We ran r²SCAN on Ti3AlCo4 in Im-3m (remark: doubtful) and found that its alloy formation enthalpy from the Pm-3m parent compounds TiCo and AlCo is -25.14 meV/atom.

We ran r²SCAN on V6Ge2P in P-62m and found that its enthalpy of formation is -0.53 eV atom⁻¹.

We ran r2SCAN+D3(BJ) on BiSbAlS4Br in Cm (-2.4% biaxial strain in the (001) plane) and found that its lattice constant a is 11.76 Å, its b-axis lattice constant is 3.637 Å, its unit cell dimension c is 9.630 Å, its mass per unit volume is 5.102 g/cm^3, its average nearest-neighbor distance is 2.537 Å and its distance from aluminum to the closest atom in its first coordination shell is 2.395 Å.

When VMoNbS6 in Cm is calculated with HSE06+D3(BJ), the cell volume per atom is 16.7 Å³/atom.

When ordered Mg0.25Zn0.75O in P-4m2 ((001) biaxial strain, ε = +1%) is calculated with r²SCAN, the E_strain is 0.580 meV/atom and the direction-averaged in-plane stress σip (positive for tension) is 1.174 GPa.

When Ag5Al in P4/mmm (+1.5% uniaxial deformation along [100]) is calculated with r²SCAN (remark: without LO-TO splitting), the highest-frequency Γ mode without LO–TO splitting is 243 cm⁻¹.

When Ti2CuAg3 in P-6m2 (ε_biax = +1.5% in the (11-20) plane, all other strains zero) is calculated with HSE03, the density of states within about 0.2 eV of the Fermi energy is 0.649 states/eV per atom, the E_strain is 5.767 meV/atom and the direction-averaged in-plane stress σip (positive for tension) is 3.606 GPa.

When MgAl2O4 in Cmcm (+2.25% uniaxial deformation along [100]) is calculated with r²SCAN, the lowest optical phonon frequency at Γ (imaginary shown as negative) is 107.3 cm⁻¹, the ε∞ (isotropic average) is 3.109 and the zero-frequency electronic refractive index (directional average) is 1.763. When unstrained MgAl2O4 (Fd-3m) is measured, the electronic permittivity is 3 (from n squared). When unstrained MgAl2O4 (spinel, Fd-3m) is measured, the refractive index is 1.72 (visible light).

When ordered Ba0.5Sr0.5AlGaO4 in P-3 ((0001) biaxial strain, ε = -0.5%) is calculated with r²SCAN, the lattice strain perpendicular to the (0001) planes is 0.385 %.

We ran GGA-PBEsol on ordered PbS0.25Se0.5Te0.25 in R3m (under an applied pressure of 3 GPa) (remark: without LO-TO splitting) and found that its highest-frequency Γ mode without LO–TO splitting is 209 cm⁻¹.

We ran LDA on BN in P63/mmc (started as NiAs type) and found that its cell volume per atom is 5.2 Å³/atom. In experiments on BN (F-43m), the volume is 5.91 Å³/atom (diffraction).

We ran PET-OMat-S (machine-learned potential) on Os3As2 in P-3m1 (applied [0001]–[11-20] shear of +1.5%) (remark: without LO-TO splitting) and found that its highest-frequency Γ mode without LO–TO splitting is 261 cm⁻¹.

When ordered Cd0.5Hg0.25Zn0.25Se in P3m1 is calculated with r²SCAN, the enthalpy of formation is -0.63 eV atom⁻¹.

We ran PBEsol+D3(BJ) on NaCaCdBi in F-43m and found that its enthalpy of formation is -0.49 eV atom⁻¹.

When 3R-NbS2 (ε_biax = +1% in the (0001) plane, all other strains zero) is calculated with HSE06+D3(BJ), the lowest optical phonon frequency at Γ (imaginary shown as negative) is 232.8 cm⁻¹.

When ordered Sc0.875Al0.125N in P4/mmm is calculated with GGA-PBEsol, the cell volume per atom is 10.8 Å³/atom.

We ran LDA on HfTeH2 in R3m and found that its lowest optical phonon frequency at Γ (imaginary shown as negative) is 141.6 cm⁻¹.

When TiWNiAl in F-43m is calculated with HSE, the lowest optical phonon frequency at Γ (imaginary shown as negative) is 178.3 cm⁻¹.

When FrKAg2Te2 in P-3m1 is calculated with HSE (remark: without LO-TO splitting), the highest-frequency Γ mode without LO–TO splitting is 129 cm⁻¹.

When AgInSe2 in P3m1 is calculated with GGA-PBEsol (remark: without LO-TO splitting), the highest-frequency Γ mode without LO–TO splitting is 216 cm⁻¹. In experiments on AgInSe2 (I-42d), the highest zone-centre phonon is 219 cm⁻¹ (single crystal, polarised far-infrared reflectivity at room temperature).

We ran GGA-PBEsol on ScGaO3 in R-3 and found that its calculated energy gap is 4.33 eV.

We ran PET-OMAD-S (machine-learned potential) on YWO4 in Cmmm ((001) biaxial strain, ε = -2%) and found that its lowest optical phonon frequency at Γ (imaginary shown as negative) is -67.52 cm⁻¹.

We ran LDA on CuS in P42/mmc and found that its density of states within about 0.4 eV of the Fermi energy is 0.375 states/eV per atom.

We ran HSE on MnInNO in Pmc2_1 (at the lattice parameters of MgInNO) and found that its density of states within about 0.2 eV of the Fermi energy is 0.044 states/eV per atom, its spin polarization ratio near the Fermi energy is 83.53 % and its max. atomic spin moment ms is 4.202 Bohr magnetons.